{"formula": "MnCoSn4", "sg": "P4/mcc", "xc": "DFT (r2SCAN)", "volume [Å³ per atom]": 19.9}
{"formula": "K6MgSi8", "sg": "Pa-3", "xc": "DFT (r2SCAN)", "volume [Å³ per atom]": 33.7}
{"formula": "L21 Rh2MnSi", "xc": "DFT (r2SCAN)", "volume [Å³ per atom]": 13.2}
{"formula": "Sr2LaAlO5", "sg": "Pbcm", "xc": "DFT (r2SCAN)", "volume [Å³ per atom]": 14.4}
{"formula": "Cu2Pd3Te4", "sg": "P-3m1", "xc": "r2SCAN+rVV10", "volume [Å³ per atom]": 20.3}
{"formula": "ScF3", "sg": "Pnma", "case": "no spin", "observed": "ScF3 (Pm-3m): volume 16.15 Å³/atom (300 K, diffraction)", "xc": "r2SCAN+U", "volume [Å³ per atom]": 10.6}
{"formula": "Ga3AlO3", "sg": "P-1", "xc": "DFT (r2SCAN)", "volume [Å³ per atom]": 13.5}
{"formula": "CaSn2Se4F2", "sg": "C2/m", "xc": "DFT (r2SCAN)", "volume [Å³ per atom]": 24.4}
{"formula": "WCoBe", "sg": "Cmcm", "xc": "DFT (r2SCAN)", "volume [Å³ per atom]": 11.2}
{"formula": "V4Si", "sg": "P42/m", "xc": "DFT (r2SCAN)", "volume [Å³ per atom]": 12.9}
{"formula": "YScAl2O6", "sg": "Pmn21", "xc": "DFT (r2SCAN)", "volume [Å³ per atom]": 9.8}
{"formula": "BaHgGe2O6", "sg": "P1", "xc": "DFT (r2SCAN)", "volume [Å³ per atom]": 15.2}